Computed values

| crystal | space group | system | method | remark | result | observed |
|---|---|---|---|---|---|---|
| AgNaF2 | P63/mmc | (10-12) surface | DFT-r2SCAN | - | surface formation energy 0.56 J/m^2 | - |
| MnLaF6 | P21/m | - | r²SCAN+U | the magnetic order is undecided | magnetic moment 0.50 Bohr magnetons per atom | - |
| orthorhombic MoO3 | - | NM calculation | DFT-r2SCAN | - | mean atomic volume 13.0 Å³ per atom | MoO3 (Pnma): volume 12.68 Å³/atom (293 K, diffraction) |
| TiCr2Ga | Fm-3m | - | DFT-PBEsol | - | magnetic moment 0.00 Bohr magnetons per atom | - |